Computed values

With r²SCAN, we obtain for Sc2CrS4 (C2/m) a volume of 20 Å3/atom.
Calculations on rock-salt magnesium telluride with PET-OMAD-S+D3(BJ) (machine-learned potential) yield a volume of 24 Å3/atom. When MgTe (P63mc) is measured, the volume is 32.42 Å³/atom (diffraction).
Calculations on Au$_{6}$CaPd (I4/mmm, no. 139) with LDA (remark: doubtful: it includes the strain energy of another functional's geometry) yield a formation energy of -0.3 eV per atom.
Calculations on ordered In$_{0.25}$Al$_{0.75}$P$_{0.5}$As$_{0.5}$ (P$\bar{4}$m2, no. 115) (uniaxial strain ∥ [110]: +1%) with r²SCAN yield a strain energy of 0.565 meV per atom and a uniaxial stress σ (positive in tension) of 0.812 GPa.
Calculations on chromium monocarbide (Fm$\bar{3}$m, no. 225) (+1.6% biaxial strain parallel to (110)) with WC yield an electronic DOS in a window of about ±0.2 eV centered on the Fermi energy of 0.976 states/eV per atom, an average Fermi velocity of 2.446 10⁵ m/s, a DOS spin polarization near E$_{F}$ of 53.45 % and a largest atomic spin magnetic moment of 1.472 μ_B.
Calculations on LaNSbZn (R3m, no. 160) with SOGGA yield an electronic DOS in a window of about ±0.2 eV centered on the Fermi energy of 0.375 states/eV per atom and an average Fermi velocity of 5.298 10⁵ m/s.
Calculations on BaHN (I4mm, no. 107) with r²SCAN+D3(BJ) (remark: without LO-TO splitting) yield a maximum zone-center phonon frequency (no LO-TO splitting) of 3280 cm-1.
With MACE-MPA-0 (machine-learned potential), we obtain for LaRh2B2C (I4/mmm) a softest optical mode frequency at q = 0 (negative if unstable) of 91.66 cm-1.
With r²SCAN, we obtain for Al$_{2}$Se$_{3}$TeZn (P1, no. 1) an electron band mass of 0.22 m_0.
Calculations on BaNiP$_{2}$V (I$\bar{4}$m2, no. 119) (+1.6% biaxial strain parallel to (110)) with GGA-PBEsol yield a softest optical mode frequency at q = 0 (negative if unstable) of 78.23 cm-1.
With HSE06, we obtain for InSc$_{3}$Te$_{6}$Tl$_{2}$ (C2/m, no. 12) an incompressibility of 35 GPa.
Calculations on GeIO$_{2}$Sb (I4mm, no. 107) with GW (G0W0@PBEsol) yield a theoretical band-gap energy of 1.9 eV.
With r²SCAN, we obtain for AlAuIrZr (F$\bar{4}$3m, no. 216) a volume of 17 Å3/atom.
Calculations on C$_{3}$Si$_{2}$Ti (P3m1, no. 156) (uniaxial strain ∥ [0001]: -2%) with PET-OMat-S (machine-learned potential) yield a strain energy of 5.435 meV per atom and a uniaxial stress σ (positive in tension) of -7.524 GPa.
Calculations on ordered Cd$_{0.8}$Hg$_{0.2}$S$_{0.6}$Te$_{0.4}$ (R3m, no. 160) ([11$\bar{2}$0]–[1$\bar{1}$00] shear strain: +2.25%) with PBEsol+D3(BJ) yield a theoretical band-gap energy of 0.0 eV.
With HSEsol+SOC, we obtain for ScYPt2 (P4/mmm) a theoretical band-gap energy of 0.0 eV.
Calculations on ClI$_{5}$In$_{2}$KY (P1, no. 1) with GGA-PBEsol yield a softest optical mode frequency at q = 0 (negative if unstable) of 29.49 cm-1.
Calculations on AuClCs$_{2}$I$_{2}$Rb$_{2}$ (P2/m, no. 10) with r²SCAN yield a theoretical density of 3.950 g/cc, a mean nearest-neighbor separation of 3.566 Å, an a of 8.930 Å, a lattice constant b of 5.147 Å, a unit cell dimension c of 8.947 Å and a β (conventional cell) of 109.4 °.
Calculations on NaKInGaF6 (F-43m) with r²SCAN yield an electron band mass of 0.70 m_0.
Calculations on ZrSn3S7Se (R3m) with PET-OMat-S (machine-learned potential) (remark: without LO-TO splitting) yield a maximum zone-center phonon frequency (no LO-TO splitting) of 305 cm-1.
Calculations on Cl$_{6}$SrTh (R$\bar{3}$, no. 148) ([11$\bar{2}$0]–[0001] shear strain: +1.5%) with GGA-PBEsol (remark: without LO-TO splitting) yield a maximum zone-center phonon frequency (no LO-TO splitting) of 302 cm-1.
With LDA, we obtain for AlAs$_{4}$In$_{2}$Sc (R3m, no. 160) a hole effective mass (harmonic mean over directions) of 0.265 m_0.
Calculations on AlMg$_{2}$Ti (P4/mmm, no. 123) with GGA-PBEsol yield a product of resistivity and electron mean free path, averaged over directions of 15.87 10⁻¹⁶ Ω m², a ρλ perpendicular to the c-axis of 13.91 10⁻¹⁶ Ω m², a ρλ product along [001] of 22.09 10⁻¹⁶ Ω m² and a Poisson's ratio (Voigt–Reuss–Hill average) of 0.234.
With r²SCAN, we obtain for BaCaCs$_{2}$Se$_{4}$Zn (Cm, no. 8) (+1% biaxial strain parallel to (010)) an a of 18.00 Å, a lattice constant b of 4.517 Å, a unit cell dimension c of 8.722 Å, a theoretical density of 4.094 g/cc, a mean nearest-neighbor separation of 2.916 Å and a shortest Ca–neighbor distance in the first coordination shell of 2.767 Å.
With GGA-PBEsol, we obtain for Hf$_{2}$Sn (I4/mcm, no. 140) an electronic DOS in a window of about ±0.2 eV centered on the Fermi energy of 0.401 states/eV per atom, an arithmetic mean of the Voigt and Reuss shear moduli of 65.48 GPa, a Young's modulus (Voigt–Reuss–Hill average) of 166.8 GPa, an elastic stiffness coefficient c$_{11}$ of 196.2 GPa, an elastic stiffness coefficient c$_{12}$ of 92.46 GPa and an elastic stiffness coefficient c$_{13}$ of 73.36 GPa.
Calculations on YCuSnSe2S (Cc) (-1.2% biaxial strain in the (100) plane) with GGA-PBEsol yield a volume of 22 Å3/atom.
Calculations on ordered Ga$_{0.25}$In$_{0.75}$P$_{0.25}$As$_{0.75}$ (Pmm2, no. 25) with r²SCAN-L (remark: doubtful: the gap is so narrow that the bands may be crossed or inverted) yield a theoretical band-gap energy of 0.1 eV.
Calculations on Hf2NbGe (P4/mmm) with PET-OMAD-S (machine-learned potential) yield an elastic stiffness coefficient c$_{44}$ of 60.85 GPa, a Poisson's ratio (Voigt–Reuss–Hill average) of 0.326, a polycrystalline longitudinal elastic wave velocity v$_{l}$ of 4.052 km/s, a shear sound speed (polycrystalline) of 2.061 km/s and a Θ$_{D}$ (elastic) of 259.6 K.
Calculations on As$_{2}$BaNa$_{4}$ (R$\bar{3}$m, no. 166) with B3PW91 yield a theoretical minimum direct energy gap of 1.512 eV.
With rVV10, we obtain for S$_{4}$Se$_{2}$Ti$_{2}$Zr (P3m1, no. 156) (+0.5% biaxial strain parallel to (0001)) (remark: without LO-TO splitting) a maximum zone-center phonon frequency (no LO-TO splitting) of 336 cm-1.
Calculations on Ca$_{4}$MgS$_{3}$Te$_{2}$ (Imm2, no. 44) with GGA-PBEsol yield a hole effective mass (harmonic mean over directions) of 0.376 m_0 and an ω$_{max}$(Γ) of the simulation cell of 307.0 cm-1.
Calculations on TiV2Ga3 (Cmmm) (+2.4% uniaxial strain along [010], other dimensions held) with r²SCAN yield an electronic DOS in a window of about ±0.2 eV centered on the Fermi energy of 0.506 states/eV per atom, a strain energy of 5.149 meV per atom and a uniaxial stress σ (positive in tension) of 4.732 GPa.